Simulation summary

DFT (PBEsol) predicts that Sr$_2$AlTaO$_6$ (C2/m, No. 12) (remark: without LO-TO splitting) has a highest zone-center phonon of 856 cm-1.

r²SCAN+D3(BJ) predicts that Sc2SnSe5 (P-1) (remark: without LO-TO splitting) has a highest zone-center phonon of 263 cm-1.

r2SCAN meta-GGA predicts that rock salt CaO (+3.6% shear strain between [110] and [001]) (remark: without LO-TO splitting) has a highest zone-center phonon of 285 cm-1. In experiments on unstrained CaO (Fm-3m), the highest zone-centre phonon is 311 cm⁻¹.

r2SCAN meta-GGA gives kesterite MgCu$_2$SnSe$_4$ (remark: without LO-TO splitting) a highest zone-center phonon of 284 cm-1.

r²SCAN+D3(BJ) predicts that LiYCl$_4$ (C2/m, No. 12) (-1% uniaxial strain along [010]) (remark: without LO-TO splitting) has a highest zone-center phonon of 314 cm-1.

DFT (PBEsol) gives Ba$_{10}$CaLa (I4/mmm, No. 139) (+2% biaxial strain in the (100) plane) (remark: without LO-TO splitting) a highest zone-center phonon of 116 cm-1.

r2SCAN meta-GGA gives Zr$_2$V$_3$Ir (R$\bar{3}$m, No. 166) (remark: without LO-TO splitting) a highest zone-center phonon of 343 cm-1.

DFT (PBEsol) predicts that CdAg$_5$ (F$\bar{4}$3m, No. 216) (remark: without LO-TO splitting) has a highest zone-center phonon of 278 cm-1.

PET-MAD-S 1.6 (machine-learned potential) predicts that ordered Mg$_{0.8}$Cd$_{0.2}$O (C2/m, No. 12) (remark: without LO-TO splitting) has a highest zone-center phonon of 592 cm-1.

SevenNet-l3i5+D3(BJ) (machine-learned potential) gives MgCd$_3$Hg$_2$S$_6$ (P3m1, No. 156) (remark: without LO-TO splitting) a highest zone-center phonon of 344 cm-1.

DFT (PBEsol) predicts that CoSi (Pnma, No. 62) (+1% uniaxial strain along [010], other dimensions held) (remark: without LO-TO splitting) has a highest zone-center phonon of 457 cm-1. Measurements on unstrained CoSi (P213) find a highest zone-centre phonon of 420 cm⁻¹ (single crystal, infrared reflectivity).

SevenNet-l3i5 (machine-learned potential) predicts that Ni$_8$Sn (I4/mmm, No. 139) (-3% biaxial strain in the (001) plane) (remark: without LO-TO splitting) has a highest zone-center phonon of 281 cm-1.

r²SCAN+D3(BJ) predicts that ZrPtS2Se2 (P3m1) (on the lattice of TiPtS2Se2) (remark: without LO-TO splitting) has a highest zone-center phonon of 355 cm-1.

r2SCAN meta-GGA gives PbNi$_2$Sn$_2$O$_7$ (I4/mmm, No. 139) (on the lattice of BaNi2Sn2O7) (remark: without LO-TO splitting) a highest zone-center phonon of 768 cm-1.

DFT (PBEsol) predicts that Mg$_2$InHf$_3$Ir$_6$ (Immm, No. 71) (remark: without LO-TO splitting) has a highest zone-center phonon of 317 cm-1.

SevenNet-0 (machine-learned potential) predicts that Hf$_4$Cr (I4/m, No. 87) (at 6 GPa) (remark: without LO-TO splitting) has a highest zone-center phonon of 173 cm-1.

r²SCAN+D3(BJ) predicts that TiTaSnSe$_6$ (P3m1, No. 156) (on the lattice of HfTaSnSe6) (remark: without LO-TO splitting) has a highest zone-center phonon of 285 cm-1.

r2SCAN meta-GGA gives GaAl$_4$As$_3$Sb$_2$ (R3m, No. 160) (remark: without LO-TO splitting) a highest zone-center phonon of 375 cm-1.

HSEsol predicts that Te3SeO8 (C2) (remark: without LO-TO splitting) has a highest zone-center phonon of 854 cm-1.

DFT-LDA predicts that hexagonal MoP (+1.5% biaxial strain in the (11-20) plane) (remark: without LO-TO splitting) has a highest zone-center phonon of 409 cm-1. As measured, unstrained MoP (P-6m2) has a highest zone-centre phonon of 409 cm⁻¹ (single crystal, Raman at room temperature).

DFT (PBEsol) gives PdZn$_2$ (Fm$\bar{3}$m, No. 225) (remark: without LO-TO splitting) a highest zone-center phonon of 191 cm-1.

r2SCAN meta-GGA predicts that Cs$_2$Ag$_3$H$_5$ (C2/m, No. 12) (on the lattice of Cs2Na3H5) (remark: without LO-TO splitting) has a highest zone-center phonon of 1538 cm-1.

rVV10 predicts that RhInBr6 (C2) (remark: without LO-TO splitting) has a highest zone-center phonon of 241 cm-1.

MACE-MPA-0 (machine-learned potential) gives Sr$_2$Fe$_2$OS$_2$Br$_2$ (I4/mmm, No. 139) (remark: without LO-TO splitting) a highest zone-center phonon of 235 cm-1.

r2SCAN meta-GGA predicts that zinc-blende BeSe (F-43m) (+0.5% biaxial strain in the (001) plane) (remark: without LO-TO splitting) has a highest zone-center phonon of 492 cm-1. Experimentally, BeSe (F-43m) has a highest zone-centre phonon of 501 cm⁻¹ (film, Raman scattering).

DFT (PBEsol) gives B1 SrO (+1.5% uniaxial strain along [001]) (remark: without LO-TO splitting) a highest zone-center phonon of 214 cm-1. In experiments on unstrained SrO (Fm-3m), the highest zone-centre phonon is 224.2 cm⁻¹ (TO mode).

optPBE-vdW predicts that Fr$_2$MoAgCl$_6$ (Fm$\bar{3}$m, No. 225) (on the lattice of Fr2MoAgBr6) (remark: without LO-TO splitting) has a highest zone-center phonon of 250 cm-1.

EAM (force field) gives W$_2$AgCuAl$_8$ (P312, No. 149) (remark: doubtful: it relaxed to a cell whose proportions differ from the given one's by over 8%; without LO-TO splitting) a highest zone-center phonon of 286 cm-1.

DFT (PBEsol) gives Ru$_3$AlNi$_2$ (P3m1, No. 156) (remark: without LO-TO splitting) a highest zone-center phonon of 375 cm-1.

PET-OMAD-S (machine-learned potential) gives TiTa$_2$W$_3$ (P4/mmm, No. 123) (remark: without LO-TO splitting) a highest zone-center phonon of 265 cm-1.

HSE06+D3(BJ) gives ZrSn$_2$S$_2$Se$_4$ (P3m1, No. 156) (+1.2% uniaxial strain along [0001]) (remark: without LO-TO splitting) a highest zone-center phonon of 340 cm-1.

EAM (force field) gives ZrTaFeAl$_3$ (R3m, No. 160) (remark: doubtful: it relaxed to a cell whose proportions differ from the given one's by over 8%; without LO-TO splitting) a highest zone-center phonon of 441 cm-1.